First-principles data

- PbSb2O6 in R3: HSE06 hybrid DFT calculated direct gap E_g,dir 2.604 eV
- ordered GaTe₀.₃₇₅Se₀.₃₇₅S₀.₂₅ in Cm, No. 8: optB86b-vdW calculated direct gap E_g,dir 0.589 eV
- fluorite-type strontium fluoride, biaxially strained by +1.6% in the (110) plane: GW (G0W0@PBE) calculated direct gap E_g,dir 10.18 eV
- cubic lanthanum aluminate: PW91 calculated direct gap E_g,dir 3.638 eV [measured: LaAlO3 (perovskite, R-3c): band gap = 5.6 eV]
- In₂LuO₆Sc in P3̄m1, No. 164: r2SCAN meta-GGA calculated direct gap E_g,dir 2.639 eV
- Ge₂O₅Y₂ in P3̄m1, No. 164, lattice fixed to that of Sc₂Ge₂O₅: PBEsol0 calculated direct gap E_g,dir 2.375 eV
- O₆Si₂Sn in C222, No. 21, pressure: 4 GPa: GGA-PBE calculated direct gap E_g,dir 3.353 eV
- zirconium diselenide, two-dimensional (2D) nanosheet: r2SCAN meta-GGA calculated direct gap E_g,dir 1.458 eV
- In3GaSe2S2 in P3m1, -4.5% biaxial strain in the (0001) plane, other dimensions held: HSE06@PBE calculated direct gap E_g,dir 1.971 eV
- AlInO₃ in P6₃/mmc, No. 194, +0.5% strain applied along the [0001] axis: GGA-PBE calculated direct gap E_g,dir 2.682 eV
- BrMoS in F4̄3m, No. 216: vdW-DF calculated direct gap E_g,dir 0.864 eV
- ordered Mg₀.₅Zn₀.₅O in P3m1, No. 156: GGA-PBE calculated direct gap E_g,dir 1.717 eV [measured: Mg0.5Zn0.5O (alloy, P63mc): band gap = 4.5 eV (film)]
- Mg2STe in P3m1, -2% biaxial strain in the (11-20) plane: PBE0@PBE calculated direct gap E_g,dir 3.006 eV
- ordered Hf₀.₂₅Zr₀.₇₅O₂ in P4̄m2, No. 115, shear strain of +2.25% between the [001] and [110] directions: PBE0@PBE calculated direct gap E_g,dir 6.899 eV
- InScN2 in Cm, on the lattice of InGaN2: PBEsol0 calculated direct gap E_g,dir 3.787 eV
- As₂Ba₂Ca in Cmc2₁, No. 36, biaxially strained by +3.6% in the (001) plane: optB86b-vdW calculated direct gap E_g,dir 0.958 eV
- zinc-blende beryllium selenide in F4̄3m, No. 216: GW (G0W0@LDA) calculated direct gap E_g,dir 5.580 eV [measured: smallest direct gap = 5.5 eV (zincblende, direct gap at zone centre)]
- HfO₆SnSr₂ in Fm3̄m, No. 225: HSE06@PBE calculated direct gap E_g,dir 5.854 eV
- O₆Si₂Ti in C222, No. 21, biaxially strained by -2% in the (001) plane: r²SCAN0 calculated direct gap E_g,dir 7.064 eV
- B₂CaO₆Sn in R3̄, No. 148, pressure: 6 GPa: optB88-vdW calculated direct gap E_g,dir 4.295 eV
- boron nitride in P6̄m2, No. 187, +1.5% strain applied along the [112̄0] axis: HSE06@PBE calculated direct gap E_g,dir 5.779 eV [measured: BN (hexagonal (layered), P63/mmc): smallest direct gap = 6.42 eV (film, 300 K, photocurrent excitation spectroscopy)]
- Sr2SO5 in C2/m: HSE06@PBE calculated direct gap E_g,dir 4.750 eV
- germanium selenide, two-dimensional (2D) nanosheet, uniaxial strain ε_xx = +0.75%, x ∥ shortest lattice vector: HSE06@PBE calculated direct gap E_g,dir 1.248 eV
- BiSbSnTe₄, two-dimensional (2D) nanosheet: LDA (VWN) calculated direct gap E_g,dir 0.815 eV